First-principles data

When Ga5P2As3 in Imm2 is calculated with MACE-MPA-0 (machine-learned potential), the formation energy is -0.38 eV per atom. When a sheet of NbSeTe in P63mc (3 layers) is calculated with PBE+D3(BJ) (remark: doubtful), the work function is 5.01 eV. We ran MACE-MPA-0 (machine-learned potential) on theta-alumina and found that its volume is 9.7 Å³ per atom. When it is measured, the volume is 9.37 Å³/atom (diffraction). We ran PBE on the (001) surface of β-FeB in Pnma (4.0 Å film) and found that its density of states within about 0.2 eV of the Fermi level is 0.369 states/eV per atom, its spin polarisation near the Fermi level is -43.45 % and its largest spin moment on one atom is 2.348 μB. When a neutral Si vacancy in alpha-cristobalite SiO2 in P41212 (24-atom cell, O-rich) is calculated with MACE-MPA-0 (machine-learned potential), the formation energy is 7.04 eV. When the Zn_{Ga} defect in Ga₃Al₃As₃SbP₂ in P31m (1 in 9) is calculated with PET-MAD-S 1.6 (machine-learned potential), the substitution energy is 0.45 eV. When zinc-blende CdS in F-43m is calculated with PBEsol, the volume is 24.8 Å³ per atom. In experiments on it, the volume is 24.81 Å³/atom (diffraction). When the neutral Si_{Ge} defect (site 1 of 2) in Si₂CGe in P3m1 (32-atom cell, from the pure elements) is calculated with PBEsol, the formation energy is -0.33 eV. When Pd5AuAl9 in C2/m (close pair) is calculated with r²SCAN, the density of states within about 0.4 eV of the Fermi level is 0.207 states/eV per atom and the interaction energy of the pair (negative for attraction) is 0.102 eV. When a neutral N vacancy in PaN in Fm-3m (32-atom cell, Pa-rich) is calculated with PET-OMat-S (machine-learned potential), the formation energy is 1.08 eV. We ran PBE on CsRbSr₂Cl₆ in Amm2 (remark: doubtful) and found that its volume is 34.5 Å³ per atom. We ran PBE on HfZrCN in P3m1 and found that its density of states within about 0.4 eV of the Fermi level is 0.311 states/eV per atom. We ran HSE06 on the (101̄0) surface plane of indium nitride (InN) (12.4 Å film) and found that its ionization energy is 5.72 eV. We ran r²SCAN on the neutral Hᵢ defect in WMo in Cmmm (32-atom cell, Mo-rich) and found that its formation energy is 0.71 eV. When the (100) surface plane of CoNbO₄ in C2/m (5.8 Å film) is calculated with PBEsol, the mean distance to the nearest neighbour is 1.893 Å, the distance between the film's outermost nuclei is 4.224 Å and the shortest distance between two atoms is 1.822 Å. We ran PBE on TiPtSi₂ in Pmn2₁ and found that its density of states within about 0.2 eV of the Fermi level is 0.435 states/eV per atom. We ran SevenNet-0 (machine-learned potential) on the neutral Al_{Ga} defect (site 2 of 2) in InGaAlAs₃ in P1 (24-atom cell, from the pure elements) and found that its formation energy is -0.32 eV. When the (110) surface plane of YScN₂ in P4/mmm (9.5 Å film) is calculated with HSE06, the electron affinity is 2.58 eV. We ran vdW-DF-cx on the Sb_{S} defect (site 5 of 5) in Hf₃S₅Se in P3m1 (1 in 20) (remark: doubtful: it includes the strain energy of another functional's geometry) and found that its substitution energy is 3.44 eV. When a 2D form of HfSSe in C2/m (3 layers) is calculated with PBE, the ionization energy is 5.85 eV. When zinc-blende gallium nitride is calculated with r2SCAN+D4, the volume is 11.3 Å³ per atom. In the lab, GaN (P63mc) shows a volume of 11.52 Å³/atom (diffraction). When the (112̄0) surface plane of GaVGe₂ in P3m1 (6.2 Å film) is calculated with PBE (remark: doubtful: the cell's symmetry or starting geometry may have kept it from a lower structure), the density of states within about 0.2 eV of the Fermi level is 0.662 states/eV per atom. When a sheet of PtS2 in P-3m1 (2 layers) is calculated with PBEsol, the calculated band gap is 0.75 eV. As measured, PtS2 (1T layered, P-3m1) has a band gap of 1.03 eV (few layers, film, 3.8 nm, 77 K, STS). We ran optB88-vdW on a 2D form of InSbTe₃ in R3m (1 layer) (remark: doubtful: it includes the strain energy of another functional's geometry) and found that its formation energy is -0.11 eV per atom. When the (100) surface of ZrO2 in Pca21 (10.6 Å film) is calculated with PBE, the calculated band gap is 3.77 eV. When bulk ZrO2 (phase not stated) is measured, the band gap is 5.8 eV. When the (100) surface of NbMoPd2Si2 in Pmn21 (7.4 Å film) is calculated with PBE, the density of states within about 0.2 eV of the Fermi level is 0.734 states/eV per atom. When the Cl_{O} defect (next to 1 Cd, 1 Mg and 4 Zn) in Mg₂CdZnO₄ in P4mm (1 in 16) is calculated with PBE, the substitution energy is 2.68 eV. We ran r2SCAN+rVV10 on the (010) surface of HfCoNiSi2 in C2/m (3.7 Å film) (remark: doubtful) and found that its density of states within about 0.2 eV of the Fermi level is 0.699 states/eV per atom. When the neutral Hᵢ defect in AuAgTe₄ in P2/c (24-atom cell, from the pure elements) is calculated with PBEsol, the formation energy is 0.57 eV. We ran HSE06@PBE on the (110) surface plane of rock-salt thallium bromide in Fm3̄m (13.9 Å film) and found that its electron affinity is 2.72 eV. We ran vdW-DF-cx on a (110) film of FePt (about 8 Å thick, with Mn for the outermost Fe) and found that its magnetic moment is 1.92 μB per atom. We ran LDA on Pb₅S₄Se in I4/mmm and found that its formation energy is -0.59 eV per atom.